Simulation summary

SrPdAu4 (P-6m2) | DFT-r2SCAN | unit-cell edge length a: 5.618 angstrom | c-axis length: 4.544 angstrom
SnKH (P-1, no. 2), In on the Sn site, 1-in-12 replacement | DFT-r2SCAN | unit-cell edge length a: 4.653 angstrom | unit-cell parameter b: 5.470 angstrom | c-axis length: 7.101 angstrom | mean separation between the doped site and its nearest neighbour (NN): 1.867 angstrom | change in cell volume per atom: 0.708 %
TcUC2 (Pnma, no. 62) | DFT-r2SCAN | unit-cell edge length a: 5.590 angstrom | unit-cell parameter b: 3.155 angstrom | c-axis length: 11.01 angstrom | ρ: 12.31 g/cm^3 | average nearest-neighbor distance ⟨d_NN⟩: 2.169 angstrom | shortest interatomic distance d_min: 2.091 angstrom; vs lab value: a = 5.4, b = 3.22, c = 10.9 Å (on the paper's own axes)
rh-In2O3, Cu on the In site, with 25% copper | DFT-HSE06 | unit-cell edge length a: 5.362 angstrom | c-axis length: 14.21 angstrom | avg. dopant–NN distance (6 neighbors): 2.016 angstrom | change in cell volume per atom: -7.006 %